{"formula": "VPt (1 0 0)", "sg": "P4/mmm", "xc": "r²SCAN+rVV10", "vacuum work function [eV]": 4.5}
{"formula": "BaTaAsO5", "sg": "Pnma", "xc": "r²SCAN", "volumetric mass density [g/cm³]": 6.26, "cohesive energy E_c [eV per atom]": 6.04}
{"formula": "N2 on the −2%-strained NaF(001) surface", "xc": "CCSD(T) embedded in MP2 and periodic PBE-D3", "E_b [eV]": 0.0738}
{"formula": "3C-gallium monophosphide", "xc": "HSE06", "ΔE_f [eV per atom]": -0.5, "observed": "formation enthalpy -101 kJ/mol"}
{"formula": "BiSCl", "sg": "P21/m", "xc": "a fit to the RPA's screening (on r²SCAN's bands)", "range-separation parameter μ [Å⁻¹]": 1.21}
{"formula": "Ca2Ir2Ge", "sg": "Immm", "case": "(001) surface", "xc": "r²SCAN", "vacuum work function [eV]": 2.0}
{"formula": "ordered NaI0.2Cl0.8", "sg": "I4/m", "xc": "r²SCAN", "net magnetic moment μ [μ_B/atom]": 0.0}
{"formula": "CaScO2Cl", "sg": "C2/m", "xc": "r²SCAN", "net magnetic moment μ [μ_B/atom]": 0.0}
{"formula": "KCu5S3", "sg": "P4/nbm", "xc": "r²SCAN", "V/N [Å3/atom]": 16}
{"formula": "Cs2Th(AsO4)2", "sg": "I41/amd", "case": "Ge on As's site", "xc": "the study of a defect (r²SCAN, against HSE06's band edges, with one trapped carrier's self-interaction removed)", "E_peak of the acceptor emission [eV]": 2.07, "mid-gap defect formation energy in the most favourable chemical-potential limit [eV]": 0.95}
{"formula": "KPdPb", "sg": "Pnma", "xc": "r²SCAN", "net magnetic moment μ [μ_B/atom]": 0.0}
{"formula": "HF with O=C(O)C(F)(F)C(F)(F)F at 120 °C and 3000 Pa", "xc": "B3LYP-D3(BJ)", "remark": "the pressure is the additive's, beside 1,000 Pa of HF", "saddle-point energy with the helper on the nitride surface [eV]": -0.48, "transition state energy on oxide with the additive [eV]": 0.25}
{"formula": "ordered IrIn0.2Ga0.8", "sg": "P4/mmm", "xc": "r²SCAN", "volumetric mass density [g/cm³]": 15.57, "cohesive energy E_c [eV per atom]": 5.33, "DOS(E_F) [per eV per atom]": 0.28}
{"formula": "α-GeSe", "sg": "Pnma", "xc": "r²SCAN+D4", "energy barrier for interlayer sliding [meV/Å^2]": 5.80}
{"formula": "GdBC", "sg": "P-6m2", "xc": "PBE", "volumetric mass density [g/cm³]": 9.15, "decomposition energy ΔE_d (compound minus competing phases) [meV per atom]": 169, "cohesive energy E_c [eV per atom]": 6.20, "DOS(E_F) [per eV per atom]": 0.18}
{"formula": "Li2WO4", "sg": "I-42d", "xc": "PBE0", "V/N [Å3/atom]": 13, "observed": "Li2WO4 (C2/c): volume 10.36 Å³/atom (diffraction)"}
{"formula": "YSnF7", "sg": "P21/c", "xc": "HSE06", "computed energy band gap [eV]": 7.7}
{"formula": "Si: the Si(001) surface with 1 Cl, 1 Ge and 3 Si added, structure 080e45", "xc": "Our DFT code (PBEsol)", "relative energy (starting structure = 0) [eV]": -0.48}
{"formula": "zincblende mercury(II) selenide", "sg": "F-43m", "case": "compare: structure", "xc": "PBE against the same structure", "PBE energy relative to the lower-energy structure reported in the trial [meV per atom]": -25}
{"formula": "BaGaSn", "sg": "P63/mmc", "xc": "r²SCAN+rVV10", "net magnetic moment μ [μ_B/atom]": 0.0}
{"formula": "MgRhIrSi2", "sg": "P4/nmm", "xc": "r²SCAN", "V/N [Å3/atom]": 16}
{"formula": "Sr3BN3", "sg": "P4/mmm", "case": "gap: HSE06, wavelength: 589, thickness: 500", "xc": "an independent-particle absorption spectrum (r²SCAN, shifted to HSE06's gap)", "computed optical absorption edge minus bandgap [eV]": 0.55, "real part of the complex refractive index at 589 nm": 2.51, "Δn(589 nm)": 0.817}
{"formula": "Ba11Te3Se6F4", "sg": "R-3m", "xc": "HSE06", "computed energy band gap [eV]": 2.1}
{"formula": "anhydrous lithium hydroxide (LiOH)", "sg": "P4/nmm", "case": "(0 0 1) slab", "xc": "r²SCAN+rVV10", "VBM depth below vacuum [eV]": 5.2}
{"formula": "wurtzite magnesium telluride", "sg": "P63mc", "xc": "r²SCAN", "volumetric mass density [g/cm³]": 3.73, "decomposition energy ΔE_d (compound minus competing phases) [meV per atom]": -526, "cohesive energy E_c [eV per atom]": 3.05, "observed": "density 3.85 g/cm³ (wurtzite); MgTe (phase not stated): cohesive energy 571 kJ/mol (heats of formation)"}
{"formula": "LuInI4", "sg": "C2/m", "xc": "HSE06", "computed energy band gap [eV]": 2.0}
{"formula": "cation-first Mg2Cd2Se3Te/In2PAs at −0.6% strain with As–Be pairs", "xc": "VASP (PBE)", "remark": "positive if it keeps its carrier in the second material", "VB offset [eV]": 0.929, "conduction band edge offset [eV]": 0.127}
{"formula": "CuAl2-type Ta2Ni", "sg": "I4/mcm", "xc": "r²SCAN", "V/N [Å3/atom]": 15, "observed": "volume 15.69 Å³/atom (diffraction)"}
{"formula": "BiTh2N2", "sg": "I4/mmm", "xc": "HSE06", "volumetric mass density [g/cm³]": 10.01, "observed": "density 10.3 g/cm³ ((Na0.25Bi0.75)2O2Cl type, X-ray density)"}
{"formula": "ThRu3Si2", "sg": "P6/mmm", "case": "compare: mixture", "xc": "PBEsol", "PBEsol equilibrium volume [Å3/atom]": 16.08, "formation energy calculated with the PBEsol functional [eV per atom]": -0.750}
{"formula": "Sb impurity in Rh at 770 °C and −1.5 GPa", "xc": "PBEsol energies in the five-frequency model", "remark": "positive pressure is hydrostatic tension", "solute diffusion activation energy [eV]": 3.76}
{"formula": "Al-doped Ge with a doping level of 10^19.95 cm⁻³ and a growth temperature of 700 °C", "xc": "VASP (PBEsol)", "log10 hole carrier concentration (cm-3)": 19.95, "acceptor level above the valence band maximum [eV]": 0.00692, "thermodynamic supersaturation [eV]": -0.430}